YAu4 in I4/m, (121) surface by the study of adsorption in HSE06 (starting from r2SCAN's structures) => adsorption energy of O by HSE06 0.78 eV
normal spinel magnesium aluminate by DFT (PBEsol) => bulk modulus 190 GPa [experiment: bulk modulus 196.2 GPa]
La$_3$Bi$_5$O$_8$I$_8$ in P4mm, tetragonal by r2SCAN+rVV10 => volume 25.2 Å³/atom
Ni$_{16}$Ag$_3$Cd$_3$As$_7$ in R3m, rhombohedral by DFT (r2SCAN) => volume 13.0 Å³/atom
TiP-type ZrAs in P63/mmc by DFT (r2SCAN) => shear modulus 71 GPa, Young's modulus 180 GPa
Ba$_2$BiAlO$_6$ in Fm$\bar{3}$m, cubic by r2SCAN+rVV10 => volume 13.3 Å³/atom
Ca$_2$HgGa in Pmc2$_1$, orthorhombic by revTPSS => formation energy -0.48 eV/atom
Mg$_2$Sc$_2$Te$_5$ in P6$_3$/mmc, hexagonal by r2SCAN+rVV10 => formation energy -1.21 eV/atom
BaTa$_4$O$_{11}$ in P6$_3$22, hexagonal by DFT (r2SCAN) => volume 13.5 Å³/atom
Ba11Ir4O24 in I41/a by DFT (r2SCAN) (remark: the magnetic order is undecided) => magnetic moment 0.05 μB/atom
La$_2$TmRu$_2$ in I4/mmm, tetragonal, (001) slab by DFT (r2SCAN) => work function 2.77 eV
LiRhAl$_2$ in Fm$\bar{3}$m, cubic by DFT-LDA => bulk modulus 137 GPa
ZnSn3O7 in Cc by DFT (r2SCAN) => density 6.88 g/cm³, cohesive energy 4.60 eV/atom
NiCu$_2$Au$_5$ in P4/mmm, tetragonal by DFT (r2SCAN) => density 16.02 g/cm³, energy above competing phases 36 meV/atom, cohesive energy 3.69 eV/atom, states at Fermi level 0.35 per eV per atom
Cs$_3$TlCl$_4$ in P4/mmm, tetragonal by evGW0 => calculated band gap 6.84 eV
Ba$_6$Zn$_2$Ta$_3$WO$_{18}$ in I4/mmm, tetragonal, (116) slab by DFT (r2SCAN) => surface energy 1.01 J/m2
3R-tungsten disulfide by r2SCAN+D4 => formation energy -0.92 eV/atom [experiment: WS2 (P63/mmc): formation enthalpy -259.4 kJ/mol (thermochemical tables)]
Heusler Ru$_2$HfSn by DFT (r2SCAN) => shear modulus 122 GPa, Young's modulus 309 GPa
YMo$_{15}$C$_8$ in P1, triclinic by DFT (r2SCAN) => magnetic moment 0.00 μB/atom
K3CuS2 in I4132 by DFT (r2SCAN) => formation energy -1.01 eV/atom
PbCd$_2$S$_3$ in Pmn2$_1$, orthorhombic, carriers: holes by hybrid DFT (HSE06) => hole mass in HSE06, in the lightest direction 1.14 mₑ, hole mass in HSE06, in the heaviest direction 1.70 mₑ, assured density-of-states mass of the holes in HSE06 3.34 mₑ, complexity factor of the holes in HSE06 4.5, assured complexity factor of the holes in HSE06 4.1, least vertical distance from the holes' band to the next, near its edge, in HSE06 0.05 eV
In2SiSe4 in I222 by derived from HSE06, and from the study of doping limits (r2SCAN+rVV10, against HSE06's band edges) => span between the two doping limits 0.46 eV
K$_2$PdSe$_2$ in Immm, orthorhombic by r2SCAN+rVV10 => volume 26.4 Å³/atom
HfTi$_5$N$_5$ in C2/m, monoclinic by DFT (r2SCAN) => volume 10.8 Å³/atom